First-principles data

Q: What does HSE give for CuSn₂SbBr₈ (space group P4mm)?
A: The calculated direct band gap is 1.553 eV.

Task: estimate the GGA-PBEsol result for AuVOSe (space group Pmm2) (on the lattice of AgVOSe).
Answer: average distance from each atom to its closest neighbor 2.135 Å and ⟨dNN⟩ (Au site, 4-fold coordination) 2.552 Å

Task: estimate the DFT-LDA result for NaInO₂ (sodium indate) (space group R-3m) (remark: doubtful: it includes the strain energy of another functional's geometry).
Answer: E_f -1.9 eV/atom

Q: What does CHGNet 0.3.0 (machine-learned potential) give for Al₅GaAs₄Sb₂ (space group P1) (+1% (100) biaxial strain)?
A: The mean atomic volume is 26 Å^3/atom.

Task: estimate the PBE+D3(BJ) result for 3R-molybdenum(IV) sulfide (at 2 gigapascals).
Answer: mean atomic volume 17 Å^3/atom
When MoS2 (R3m) at ambient pressure is measured, the volume is 17.61 Å³/atom (diffraction).

Q: What does MACE-MPA-0 (machine-learned potential) give for Ga₃AlN₂As₂ (space group Cmm2) (+0.5% (001) biaxial strain) (remark: doubtful: it relaxed to a cell whose proportions differ from the given one's by over 8%)?
A: The mean atomic volume is 17 Å^3/atom.

Q: What does GFN1-xTB (tight binding) give for GeSi₁₅ (space group Amm2) (-0.8% (010) biaxial strain)?
A: The mean atomic volume is 22 Å^3/atom.

Task: estimate the PET-MAD-S 1.6 (machine-learned potential) result for SnSiO₄ (space group C2) (at 3 gigapascals).
Answer: mean atomic volume 16 Å^3/atom

Q: What does PET-OMat-S (machine-learned potential) give for Mn₃Zn₂Ga (space group P4/mmm)?
A: The lowest ω_opt(Γ) (< 0 if imaginary) is 99.66 cm⁻¹.

Q: What does GGA-PBE give for WPt (space group Pmma)?
A: The lowest ω_opt(Γ) (< 0 if imaginary) is 85.59 cm⁻¹.

Task: estimate the CHGNet 0.3.0 (machine-learned potential) result for SnGe₉Si₆ (space group P3m1) (+1.2% (0001) biaxial strain).
Answer: mean atomic volume 23 Å^3/atom

Task: estimate the GGA-PBE result for TbCoBi3 (space group Pbcm).
Answer: mean atomic volume 26 Å^3/atom